DFT results

Q: What does r²SCAN+rVV10 give for Ba2AgIrS4 (C2/m) ((1+1) SL)?
A: The formation energy is -1.2 eV atom⁻¹.

Q: What does r²SCAN+D3(BJ) give for SmOBr (P4/nmm)?
A: The formation energy is -3.1 eV atom⁻¹.
Experimentally, SmOBr (P4/nmm) has a formation enthalpy of -941.3 kJ/mol (with estimated heat capacities, at 298 K, by Knudsen effusion).

Task: estimate the DFT-PBEsol result for YGe2 (I41/amd).
Answer: mean atomic volume 21 Å³/atom

Task: estimate the DFT-r2SCAN result for GaBiAl2O6 (R3) (1 + 1 superlattice).
Answer: mean atomic volume 10 Å³/atom